VSnS2Se2 (#156) | rev-vdW-DF2 (remark: doubtful) | D(E) averaged from about 0.2 eV below to about 0.2 eV above EF 0.279 states/eV per atom | spin polarization ratio near the Fermi energy 66.42 %
NiCoF2Cl2 (#65) | rSCAN | total magnetic moment per atom 0.17 Bohr magnetons per atom
antiperovskite Ti3AlN | GGA-PBE (remark: without LO-TO splitting) | ω_max(Γ) 628 cm^-1
zinc-blende CdTe (F-43m), +2.4% biaxial strain in the (001) plane, other dimensions held | GGA-PBE (remark: without LO-TO splitting) | ω_max(Γ) 120 cm^-1; vs measured: unstrained CdTe (F-43m): highest zone-centre phonon = 141 cm⁻¹ (Raman scattering)
LiBaB3S6 (Cc) | GGA-PBE | volume per atom 23.2 A^3/atom; vs measured: volume = 22.00 Å³/atom (diffraction)
platinum (#225) | GGA-PBE | volume per atom 15.6 A^3/atom; vs measured: volume = 15.09 Å³/atom (diffraction)
ordered Ga0.5Al0.5P (#8), +2.4% strain along [010], no Poisson relaxation | r2SCAN meta-GGA | direction-averaged hole mass mh (harmonic mean) 0.372 m_0 | E(ε) − E(0) 6.110 meV/atom | applied uniaxial stress (σ > 0 for tension) 3.907 GPa
barium bismuth vanadium oxide (Ba2BiVO6) (#123) | PET-OMat-S (machine-learned potential) | arithmetic mean of the Voigt and Reuss shear moduli 69.52 GPa | E_VRH 172.9 GPa | elastic stiffness coefficient c11 227.6 GPa | elastic stiffness coefficient c12 63.67 GPa | elastic stiffness coefficient c13 51.75 GPa | elastic stiffness coefficient c33 223.9 GPa
zinc tin nitride (#115) | PET-OMat-S+D3(BJ) (machine-learned potential) | volume per atom 13.6 A^3/atom
ordered W0.5Mo0.5SSe (#187), +0.75% uniaxial strain parallel to [1-100] | PBE+D3(BJ) | direction-averaged hole mass mh (harmonic mean) 0.740 m_0 | E(ε) − E(0) 0.664 meV/atom | applied uniaxial stress (σ > 0 for tension) 1.520 GPa
ordered W0.25Mo0.75O3 (#6) | HSE06 hybrid DFT | calculated Eg (direct) 3.535 eV
SrSnO2 (P4mm) | rev-vdW-DF2 | lowest optical phonon frequency at Γ (imaginary shown as negative) 144.0 cm^-1
rock salt lead(II) selenide (#225) | GW (G0W0 from PBE) | calculated band-gap energy 0.67 eV; vs measured: band gap = 0.28 eV (cubic)
Ru2Co3AgAl6 intermetallic (#164) | GGA-PBE | total magnetic moment per atom 0.10 Bohr magnetons per atom
one-dimensional long-period superstructure PdCu3 (#123) | r2SCAN meta-GGA (remark: doubtful: it includes the strain energy of another functional's geometry) | ΔHf -0.10 eV/atom
In3GaSe3S (P3m1) | PET-OMAD-S+D3(BJ) (machine-learned potential) | volume per atom 25.4 A^3/atom